DFT results

| Crystal | Space group | Case | Theory | Remark | Result | experiment |
|---|---|---|---|---|---|---|
| BaSr$_2$ZnSi$_2$O$_8$ | P$\bar{3}$m1 | - | hybrid DFT (HSE06) | - | theoretical smallest direct gap 6.492 eV | - |
| CaTaNO2 | #99 | - | DFT-PBEsol | - | formation energy -2.42 eV per atom | - |
| MgZn$_4$Te$_2$Se$_3$ | P1 | - | DFT (LDA) | - | electron effective mass 0.09 electron masses | - |
| Ti$_2$ZrMoN$_4$ | P$\bar{6}$m2 | - | PET-OMAD-S (machine-learned potential) | - | shear modulus (Hill average) 143.8 GPa; Young's modulus (Hill average) 366.0 GPa; elastic constant C11 445.7 GPa; elastic constant C12 131.2 GPa; elastic constant C13 183.5 GPa; elastic constant C33 550.6 GPa | - |
| K$_4$SiGeP$_4$ | I222 | - | DFT (r2SCAN) | - | electron effective mass 1.01 electron masses | - |
| LaFe$_2$Ga$_2$ | I4/mmm | - | WC | - | density of states within about 0.2 eV of the Fermi level 0.783 states/eV per atom; spin polarisation near the Fermi level -14.89 %; largest spin moment on one atom 2.037 μB | - |
| KAuO2 | C2/m | - | SevenNet-l3i5+D3(BJ) (machine-learned potential) | - | lowest optical phonon at the zone centre (negative if imaginary) 81.39 cm⁻¹ | - |
| CsLi$_2$F$_3$ | I4/mmm | - | DFT-PBEsol | - | formation energy -2.81 eV per atom | - |
| ScAlCl$_6$ | C2 | with the lattice vectors of YAlCl$_6$ | HSE06+D3 | - | lowest optical phonon at the zone centre (negative if imaginary) 86.37 cm⁻¹ | - |
| Sr$_2$CdO$_2$ClBr | I4mm | - | DD-PBE0 | - | theoretical smallest direct gap 5.210 eV | - |
| TaTiGe2Si2 | C2/m | - | MACE-MPA-0 (machine-learned potential) | without LO-TO splitting | highest zone-center phonon 269 cm⁻¹ | - |
| Pb$_2$ZnO$_3$ | Immm | - | DFT-PBEsol | - | electron effective mass 0.19 electron masses | - |
| Bi$_2$Te$_3$ | C2/m | - | GFN1-xTB (tight binding) | - | volume 30.2 Å³ per atom | Bi2Te3 (R-3m): volume = 33.95 Å³/atom (diffraction) |
| CdZn$_4$Te$_5$ | R3m | - | DFT-PBEsol | - | electron effective mass 0.08 electron masses | - |
| BaPd$_2$Sn$_2$ | P$\bar{1}$ | - | BEEF-vdW | - | volume 26.4 Å³ per atom | - |
| COS | R3m | - | HSE06+D3 | - | lattice constant a 6.356 Å; lattice constant c 5.883 Å; density 1.454 g/cm³; mean distance to the nearest neighbour 1.290 Å | a = 6.21, c = 5.87 Å (F0_2, below 135 K) |